First-principles data

PBEsol gives Ti4MoGa (P4/mcc) a V/N of 16.5 Å³ per atom.

LDA predicts that sodium carbonate (P63/mmc) (-1.5% (0001) biaxial strain) has a V/N of 11.3 Å³ per atom. As measured, unstrained Na2CO3 (C2/m) has a volume of 11.39 Å³/atom (110 K, diffraction).

r2SCAN predicts that WCo4Pd4 (Cm) has a V/N of 13.3 Å³ per atom.

r2SCAN+D3(BJ) predicts that tellurium disulfide (R-3m) has a V/N of 24.8 Å³ per atom.

PBEsol predicts that TiTa4Fe5 (P4/mmm) has a V/N of 13.6 Å³ per atom.

SG4 gives AlGaSSe2 (P43) a V/N of 26.9 Å³ per atom.

SevenNet-0 (machine-learned potential) predicts that ZrMn3Pd12 (P4/mmm) has a V/N of 15.6 Å³ per atom.

r2SCAN gives D023 Pd3In (-1% (110) biaxial strain) a V/N of 15.9 Å³ per atom.

PBEsol predicts that Na2VS2F (C2/m) (pressure: 8 GPa) has a V/N of 13.7 Å³ per atom.

MACE-MPA-0 (machine-learned potential) gives Ag6Pd (R-3) a V/N of 17.5 Å³ per atom.

PET-MAD-S 1.6 (machine-learned potential) predicts that SrCuSF (P4/nmm) (-3.6% uniaxial strain along [001]) has a V/N of 16.6 Å³ per atom. Experiment gives unstrained SrCuSF (P4/nmm) a volume of 16.94 Å³/atom (diffraction).

r2SCAN predicts that Pb2SnNb3O9 (Cmmm) has a V/N of 13.3 Å³ per atom.

rSCAN gives AuGe4 (Ccce) a V/N of 19.1 Å³ per atom.

r2SCAN predicts that VTiSi4 (F222) (+3% (001) biaxial strain) has a V/N of 13.9 Å³ per atom.

PBEsol gives CaPdMg6 (P4/mmm) a V/N of 25.0 Å³ per atom.

r2SCAN predicts that Ag2SnS2Te (Cmc21) (under uniaxial strain of +1.5% in the [100] direction) has a V/N of 27.3 Å³ per atom.

MACE-MPA-0 (machine-learned potential) gives Cd3MgS2Se2 (Cmmm) (under uniaxial strain of +1% in the [010] direction) a V/N of 21.8 Å³ per atom.

PBEsol gives La4Zn4Al3In (Pm) (under uniaxial strain of -1.5% in the [100] direction) a V/N of 22.6 Å³ per atom.

r2SCAN predicts that GaBN2 (P-4m2) (under uniaxial strain of -1% in the [110] direction) has a V/N of 8.4 Å³ per atom.

rVV10 gives C6Cl2N2S4 (P21/c) a V/N of 16.5 Å³ per atom. Measurements on it find a volume of 16.90 Å³/atom (293 K, diffraction).

SevenNet-0 (machine-learned potential) predicts that HfZr2Ti2O10 (R3m) (pressure: 10 GPa) has a V/N of 10.1 Å³ per atom.

vdW-DF3-opt1 predicts that MgZnC (P4222) has a V/N of 12.1 Å³ per atom.

r2SCAN+D3(BJ) gives TaPtTe5 (Cmcm) (+1.5% biaxial strain in the (010) plane) a V/N of 28.5 Å³ per atom.

PBEsol gives Ta2Co (I4/mcm) a V/N of 15.0 Å³ per atom. Experimentally, it has a volume of 15.49 Å³/atom (diffraction).